DFT results

| crystal | space group | system | theory | result | lab value |
|---|---|---|---|---|---|
| rutile germania | - | at 5 GPa | DFT (PBEsol) | c33 562.6 GPa; c44 150.3 GPa | GeO2 (P42/mnm) at ambient pressure: C33 = 599.4 GPa (single crystal, ultrasonics); GeO2 (rutile structure, P42/mnm) at ambient pressure: C44 = 161.5 GPa (298 K) |
| SnZnSe2 | R-3m, no. 166 | - | DFT (PBE) | c33 92.54 GPa; c44 27.02 GPa; ν (Hill average) 0.322; speed of sound (longitudinal, polycrystalline) 3.870 km s⁻¹; aggregate shear-wave velocity VS 1.982 km s⁻¹; Debye temperature from elastic constants 229.7 K | - |
| BaAg2S2 | P-3m1, no. 164 | - | DFT-LDA | c33 122.1 GPa; c44 13.36 GPa; ν (Hill average) 0.367; speed of sound (longitudinal, polycrystalline) 4.120 km s⁻¹; aggregate shear-wave velocity VS 1.886 km s⁻¹; Debye temperature from elastic constants 225.2 K | - |
| TaRuN2 | P-3m1, no. 164 | - | DFT (PBE) | c33 619.9 GPa; c44 138.7 GPa; ν (Hill average) 0.319; speed of sound (longitudinal, polycrystalline) 6.184 km s⁻¹; aggregate shear-wave velocity VS 3.187 km s⁻¹; Debye temperature from elastic constants 486.3 K | - |
| GeSi5 | P3m1, no. 156 | - | DFT (PBEsol) | c33 186.7 GPa; c44 54.58 GPa; ν (Hill average) 0.225; Vickers hardness HV from an empirical formula 9.122 GPa; speed of sound (longitudinal, polycrystalline) 7.685 km s⁻¹; aggregate shear-wave velocity VS 4.578 km s⁻¹ | - |
| Y3InN4 | I4/mmm, no. 139 | - | DFT (PBEsol) | c33 297.3 GPa; c44 113.7 GPa; ν (Hill average) 0.230; speed of sound (longitudinal, polycrystalline) 6.964 km s⁻¹; aggregate shear-wave velocity VS 4.125 km s⁻¹; Debye temperature from elastic constants 565.0 K | - |
| 4H-Si | P63/mmc | - | DFT (PBE) | c33 199.7 GPa; c44 54.81 GPa; ν (Hill average) 0.205; Vickers hardness HV from an empirical formula 9.770 GPa; speed of sound (longitudinal, polycrystalline) 8.729 km s⁻¹; aggregate shear-wave velocity VS 5.318 km s⁻¹ | Si (Fd-3m): Poisson's ratio = 0.223 (isotropic aggregate from single-crystal data), microindentation hardness = 11.27 GPa, longitudinal speed of sound = 9.04 km/s; Si (cubic, Fd-3m): transverse speed of sound = 5.344 km/s (0 K) |
| gold monochloride (AuCl) | P4_2/ncm, no. 138 | - | rev-vdW-DF2 | c33 19.79 GPa; c44 7.90 GPa; ν (Hill average) 0.338 | - |
| scandium aluminate (ScAlO3) | R-3, no. 148 | - | WC | c33 320.7 GPa; c44 107.5 GPa; ν (Hill average) 0.292; speed of sound (longitudinal, polycrystalline) 9.281 km s⁻¹; aggregate shear-wave velocity VS 5.032 km s⁻¹; Debye temperature from elastic constants 774.6 K | ScAlO3 (Pnma): longitudinal speed of sound = 9.25 km/s (polycrystal, bulk density 4.15 g/cm3), transverse speed of sound = 4.86 km/s (polycrystal, bulk density 4.15 g/cm3) |
| BaSrZr2O6 | P4/mmm | - | DFT (PBEsol) | c33 331.7 GPa; c44 77.52 GPa; ν (Hill average) 0.256; speed of sound (longitudinal, polycrystalline) 7.076 km s⁻¹; aggregate shear-wave velocity VS 4.052 km s⁻¹; Debye temperature from elastic constants 550.7 K | - |
| molybdenum diboride (MoB2) | P6_3/mmc, no. 194 | - | DFT (PBEsol) | c33 707.6 GPa; c44 233.7 GPa; ν (Hill average) 0.205; speed of sound (longitudinal, polycrystalline) 9.310 km s⁻¹; aggregate shear-wave velocity VS 5.674 km s⁻¹; Debye temperature from elastic constants 896.7 K | MoB2 (phase not stated): Debye temperature = 534 K (calorimetric, low temperature, acoustic modes only convention, low-temperature heat capacity) |
| rhombohedral germanium monotelluride | - | - | DFT (PBEsol) | c33 47.92 GPa; c44 35.75 GPa; ν (Hill average) 0.206; speed of sound (longitudinal, polycrystalline) 3.629 km s⁻¹; aggregate shear-wave velocity VS 2.208 km s⁻¹; Debye temperature from elastic constants 241.0 K | Poisson's ratio = 0.27 (resonant ultrasound spectroscopy at room temperature), longitudinal speed of sound = 3437 m/s, or 3.437 km/s, transverse speed of sound = 1.959 km/s (rhombohedral, ceramic, 300 K, ultrasonic flaw detector), Debye temperature = 205 K (trigonal, distorted NaCl, calorimetric, 3-D Debye fit to heat capacity, 50 K to room temperature) |